{"formula": "Na3AgAu2Se3", "sg": "P21/m", "xc": "r2SCANh", "ΔHf [eV per atom]": -0.7}
{"formula": "Fe1 Nb2 Os1 Sb2", "sg": "P-4m2", "xc": "r2SCAN", "ΔHf [eV per atom]": -0.3}
{"formula": "spinel CdAl2O4", "sg": "Fd-3m", "xc": "r2SCAN", "ΔHf [eV per atom]": -2.7, "expt.": "formation enthalpy -1917 kJ/mol (298 K, Kubaschewski's thermochemical tables)"}
{"formula": "Bi2 C1 Ca6", "sg": "P4/mmm", "xc": "r2SCAN", "ΔHf [eV per atom]": -0.6}
{"formula": "Ge1 Hf4 N3", "sg": "P63/mmc", "xc": "r2SCAN+rVV10", "ΔHf [eV per atom]": -1.6}
{"formula": "Cu4Zn5Al", "sg": "P4/m", "xc": "r2SCAN", "ΔHf [eV per atom]": -0.1}
{"formula": "Zn(OH)2·H2O", "sg": "R3", "xc": "r2SCAN", "ΔHf [eV per atom]": -1.1}
{"formula": "Al3 Ga3 O8", "sg": "Cm", "xc": "r2SCAN", "ΔHf [eV per atom]": -2.6}
{"formula": "Mg2GaTi9N12", "sg": "P-3m1", "xc": "r2SCAN", "ΔHf [eV per atom]": -1.7}
{"formula": "F6 Hg6 O6 Te1", "sg": "R-3", "xc": "r2SCAN", "ΔHf [eV per atom]": -1.1}
{"formula": "Au1 Li1", "sg": "Fm-3m", "case": "nonmagnetic calculation", "xc": "HSE06", "ΔHf [eV per atom]": -0.2}
{"formula": "Au1 K2", "sg": "I4/mcm", "xc": "r2SCAN", "ΔHf [eV per atom]": -0.2}
{"formula": "ScPt2Be3", "sg": "P6/mmm", "xc": "r2SCAN", "ΔHf [eV per atom]": -0.8}
{"formula": "As3 In4 Sb1", "sg": "P-43m", "xc": "r2SCAN+rVV10", "ΔHf [eV per atom]": -0.3}
{"formula": "O31 Ti16", "sg": "Amm2", "xc": "r2SCAN+U", "ΔHf [eV per atom]": -3.2}
{"formula": "Cd1 Ni1", "sg": "Fd-3m", "xc": "r2SCAN", "ΔHf [eV per atom]": 0.0}